Simulation summary

cadmium zinc sulfide (Cd3Zn2S5), film with its surfaces parallel to the (100) planes, ~8 Å slab cut parallel to the {110} planes of the cubic parent structure; sX-LDA; computed smallest direct gap: 2.679 eV
SrZnAsF, (100) film, about 8 Å thick, with Bi for the outermost As; HSE06; computed smallest direct gap: 0.734 eV
LaScO3 (lanthanum scandate) (P-6m2), (11-20)-oriented surface, 11.9 Å thick film; PBEsol; computed smallest direct gap: 1.540 eV; vs experimental value: bulk LaScO3 (Pnma): band gap = 6.0 eV (onset of optical conductivity)
PbSnS2 (C2/m), (010) surface, 10.3 Å film; HISS; computed smallest direct gap: 0.211 eV
FrK2H3 (P-3m1), (11-20) surface, 6.2 Å film; HSE06; computed smallest direct gap: 2.998 eV
α-zirconium diiodide; HSE12; computed smallest direct gap: 0.947 eV; vs experimental value: band gap = 0.1 eV (α (β-MoTe2 type), approximate, electrical)
Ra2TeF2 (I4/mmm), (100)-oriented surface, 4.4 Å thick film; r²SCAN; computed smallest direct gap: 2.155 eV
calcium gold silver nitride (Ca4AuAgN2) (Amm2); r2SCAN+D3(BJ)-ATM (remark: doubtful: the gap is so narrow that the bands may be crossed or inverted); computed smallest direct gap: 0.267 eV
CsRbZn2P2 (P-3m1), (11-20) surface, 4.1 Å film; HSE06; computed smallest direct gap: 1.794 eV
Hf2Pt3S7Se3 (Cm), free-standing 2D crystal, layer count 1; HSE06+D3(BJ); computed smallest direct gap: 1.570 eV; hole mass (harmonic mean over directions): 0.261 m_e
CaO2 (calcium peroxide) (Pna21), (100)-oriented surface, 14.0 Å thick film; HSEsol; computed smallest direct gap: 3.995 eV
GaB2P3 (Imm2), (100)-oriented surface, 5.1 Å thick film; HISS; computed smallest direct gap: 1.161 eV
cesium rubidium gold chloride (CsRbAuCl) (R3m), (11-20)-oriented surface, 7.2 Å thick film; HSE06; computed smallest direct gap: 3.136 eV
Sn2Ge3Se2Te3 (R3m), (11-20)-oriented surface, 8.3 Å thick film; PBEsol; computed smallest direct gap: 0.619 eV
CaYSe2F (P4/nmm), (100)-oriented surface, 4.0 Å thick film; HSE06; computed smallest direct gap: 2.913 eV
calcium bismuth oxide (CaBiO3) (P21/c), (010)-oriented surface, 12.0 Å thick film; HISS; computed smallest direct gap: 3.781 eV
SrI2 (Pbca), (010) surface, 7.6 Å film; r²SCAN; computed smallest direct gap: 4.229 eV
GeO (Imm2), sheet, 4 layers; rVV10; computed smallest direct gap: 2.501 eV
BaVAsO6 (P312); HLE16; computed smallest direct gap: 1.575 eV
InAl3PAs3 (P3m1), (11-20)-oriented surface, 4.0 Å thick film; HISS; computed smallest direct gap: 3.072 eV
Hf5S6Se4 (C2/m), sheet, 2 layers; HISS; computed smallest direct gap: 2.132 eV
calcium lead bromide (Ca2PbBr6) (C2/m), free-standing 2D crystal, layer count 1; HISS+SOC; computed smallest direct gap: 4.230 eV
lutetium hafnium oxide (Lu4Hf3O12) (P-1), (110)-oriented surface, 7.8 Å thick film; r2SCAN+D3(BJ)-ATM; computed smallest direct gap: 4.256 eV
Ca4N2ClI (R-3m), (11-20)-oriented surface, 9.2 Å thick film; LDA; computed smallest direct gap: 1.263 eV